Q: What does r²SCAN+rVV10 give for the (1 0 2) surface plane of CoTe₃ (cobalt telluride) (space group P2₁/c) (no spin)?
A: The work function Φ is 4.68 eV.

Q: What does r²SCAN give for the (1 1̄ 0) surface plane of Mn₁₅Co₂₁Zn₂ intermetallic (space group P1̄)?
A: The work function Φ is 4.12 eV.

Q: What does r²SCAN give for the (023) surface of Zr3Ni (space group Cmcm) (no spin)?
A: The work function Φ is 3.99 eV.

Q: What does r²SCAN give for the (1 1 6) surface plane of Sc₅Hf₂Ta₃Os₁₀ intermetallic (space group I4/mmm)?
A: The work function Φ is 4.07 eV.

Task: estimate the r²SCAN result for the (112̄0) surface plane of Nb₂Ru₃Ge₂ (niobium ruthenium germanide) (space group R3m).
Answer: work function Φ 4.31 eV

Task: estimate the r²SCAN result for the (1 1 0) surface plane of Sc₂Hf₂ZrGe₃ (scandium hafnium zirconium germanide) (space group Cmcm).
Answer: work function Φ 4.30 eV

Task: estimate the r²SCAN result for the (32̄1̄2) surface plane of Y₃Pd₄ intermetallic (space group R3̄).
Answer: work function Φ 3.44 eV

Q: What does r²SCAN give for the (01-15) surface of HfTa2C2 (space group R-3m)?
A: The work function Φ is 4.12 eV.

Task: estimate the r²SCAN+rVV10 result for the (0001) surface plane of Ti₁₅S₂₈ (titanium sulfide) (space group R32).
Answer: work function Φ 5.66 eV

Q: What does r²SCAN give for the (0 5 1) surface plane of Pd₂Cu intermetallic (space group Immm)?
A: The work function Φ is 5.00 eV.

Q: What does GGA-PBEsol give for the (1 1 0) surface plane of Nb₄Ge₃ (niobium germanide) (space group I4̄3d)?
A: The work function Φ is 3.76 eV.

Q: What does r²SCAN+rVV10 give for the (110) surface of BaSrSb (space group I4/mmm)?
A: The work function Φ is 2.13 eV.

Q: What does GGA-PBEsol give for the (1 0 1̄) surface plane of Pt₂AlGe (platinum aluminum germanide) (space group P2₁/c)?
A: The work function Φ is 4.38 eV.

Q: What does r²SCAN give for the V₈Ge₅C₄ (0001) surface (space group P6̄m2)?
A: The work function Φ is 5.47 eV.

Task: estimate the r²SCAN+rVV10 result for the (001) surface of Be2GeTe4 (space group P-42c).
Answer: work function Φ 4.84 eV

Task: estimate the r²SCAN result for the CsCl-type GaCo (1 1 0) surface.
Answer: work function Φ 4.85 eV

Task: estimate the r²SCAN+rVV10 result for the (0001) surface of 1T-VSe2 (space group P-3m1).
Answer: work function Φ 5.40 eV
Measurements on VSe2 (P-3m1) find a work function of 5 eV (film, 1 layer, 300 K, synchrotron photoemission).

Task: estimate the r²SCAN result for the (110) surface of Ti3Os2SnO (space group Fd-3m).
Answer: work function Φ 4.24 eV

Task: estimate the r²SCAN result for the Ta₄Zr₅C₅N₄ (011̄2) surface (space group R3̄m).
Answer: work function Φ 3.38 eV

Task: estimate the r²SCAN result for the (1 1 0) surface plane of LuNi intermetallic (space group Pm3̄m) (no spin).
Answer: work function Φ 3.45 eV

Q: What does r²SCAN give for the (20-1) surface of Lu4ZrN4 (space group C2/m)?
A: The work function Φ is 3.45 eV.

Q: What does r²SCAN give for the (101̄2) surface plane of FeNi₅Ge₃ (iron nickel germanide) (space group P6₃/mcm)?
A: The work function Φ is 4.54 eV.

Q: What does r²SCAN give for the (2 0 1) surface plane of HfZr₂ intermetallic (space group Cmcm)?
A: The work function Φ is 3.35 eV.

Task: estimate the GGA-PBEsol result for the Nd₅NSe₄ (1 3 1) surface (space group C2/m).
Answer: work function Φ 2.63 eV